| Formula | Space group | System | experimental value | Method | Remark | Result |
|---|---|---|---|---|---|---|
| hexagonal TiB2 | - | +2.4% [1-100] uniaxial strain | - | GGA-PBE | - | lowest ω_opt(Γ) (< 0 if imaginary) 487.1 cm⁻¹ |
| NaNCS | R3m | - | - | PBE0 | - | theoretical electronic band gap 5.6 eV |
| rock-salt CsBr | Fm-3m | - | CsBr (Pm-3m): highest zone-centre phonon = 76.39 cm⁻¹ (measured phonon dispersion) | GGA-PBEsol | without LO-TO splitting | highest optical phonon frequency at Γ 72 cm⁻¹ |
| zincblende BP | - | - | band gap = 2.0 eV (adamantine, 300 K) | HSE06@PBE | - | theoretical electronic band gap 2.0 eV |
| MAX-phase Nb2CGa | - | - | - | r²SCAN | - | volume per atom 14 Å³/atom |
| HfTiN | Pmn21 | - | - | r²SCAN | - | bulk modulus B_0 202 GPa |
| W2RuAl5 | P4/mmm | - | - | PET-MAD-S 1.6 (machine-learned potential) | without LO-TO splitting | highest optical phonon frequency at Γ 378 cm⁻¹ |
| ZnIn2Se4 | I-4 | - | - | PET-OMAD-S (machine-learned potential) | - | isotropic shear modulus μ (Hill approximation) 17.89 GPa; isotropic Young's modulus in the Voigt–Reuss–Hill (VRH) scheme 45.46 GPa; elastic stiffness constant C11 46.31 GPa; elastic stiffness constant C12 27.44 GPa; elastic stiffness constant C13 25.35 GPa; elastic stiffness constant C33 48.12 GPa |